Simulation summary

DFT-r2SCAN predicts that orthorhombic GeS (Pnma) has a r2SCAN band gap without spin-orbit coupling of 1.31 eV. Experiment gives it a band gap of 1.59 eV (single crystal, room-temperature absorption).
DFT-r2SCAN gives ThLiKSe3 (Cmcm) a r2SCAN band gap without spin-orbit coupling of 2.80 eV.
DFT-r2SCAN predicts that C19H12O2S2 (C2/c) has a r2SCAN band gap without spin-orbit coupling of 2.70 eV.
DFT-r2SCAN predicts that Al2CaS4 (Fddd) has a r2SCAN band gap without spin-orbit coupling of 3.88 eV. As measured, it has a band gap of 4.83 eV (single crystal, 13 K, optical absorption).